We ran LDA on CuAl2Se3I [Cm] and found that its atomic volume is 24 Å^3/atom.
When MgZn2C3N6 [C2/m] is calculated with PBEsol (remark: doubtful: it relaxed to a cell whose proportions differ from the given one's by over 8%), the atomic volume is 11 Å^3/atom.
When P8SeS3 [Cm] is calculated with rVV10, the atomic volume is 21 Å^3/atom.
When MgAs4 [P21/c] is calculated with HSE06, the atomic volume is 23 Å^3/atom. Experiment gives MgAs4 (P41212) a volume of 22.91 Å³/atom (diffraction).